Cr₃Cs₄Br₂Cl₁₀ (Cm, monoclinic)
functional: DFT (r2SCAN)
formation energy: -1.81 eV/atom

IrCaF₇ (C2/m, monoclinic)
functional: DFT (PBE)
density: 4.33 g/cm³
energy above competing phases: 41 meV/atom
cohesive energy: 4.20 eV/atom

SrHI (P4/nmm)
functional: DFT (r2SCAN)
magnetic moment: 0.00 μB/atom

Tl₈RhLa₂ (P4/mmm, tetragonal)
functional: DFT (r2SCAN)
density: 11.28 g/cm³
energy above competing phases: -3 meV/atom
cohesive energy: 3.07 eV/atom
states at Fermi level: 0.44 per eV per atom

NaBS₂O₈ (I4̄, tetragonal)
functional: DD-RSH-CAM
calculated band gap: 11.46 eV

NaRbO (Cmcm, orthorhombic)
functional: r²SCAN+rVV10
density: 3.29 g/cm³
energy above competing phases: 207 meV/atom
cohesive energy: 2.67 eV/atom

wurtzstannite MnCu₂GeS₄
functional: DFT (r2SCAN)
largest atomic moment: 4.16 μB
magnetisation: 0.00 T
lead of parallel spins over the best other order: -7 meV per magnetic atom
experimental value: ordered moment = 4.3 μB (for Mn, neutron diffraction)

Be2(BO3)(HF2) (R32)
functional: hybrid DFT (HSE06)
calculated least direct gap: 7.98 eV

TaHf₂BiO₈ (P2, monoclinic)
functional: DFT (r2SCAN)
formation energy: -3.06 eV/atom

Cs2Al2Sb2O7 (P-3m1)
functional: DFT (r2SCAN)
magnetic moment: 0.00 μB/atom

Fe₂MnZnO₆ (R3, rhombohedral)
functional: DFT (PBE)
largest atomic moment: 3.52 μB
magnetisation: 0.00 T
lead of parallel spins over the best other order: -159.3 meV per magnetic atom

V₂LiO₄ (Pmma, orthorhombic)
functional: PET-OMat, harmonic (on a structure that the potential relaxed and DFT didn't)
lowest optical phonon at Γ (negative if imaginary) by a learned potential: -61 cm⁻¹
highest phonon at Γ without the LO shift by a learned potential: 645 cm⁻¹
lowest phonon among the waves that double the cell (negative if imaginary) by a learned potential: -63 cm⁻¹
most imaginary phonon (negative, or 0 if there is none) by a learned potential: -63 cm⁻¹
top of the phonon spectrum by a learned potential: 652 cm⁻¹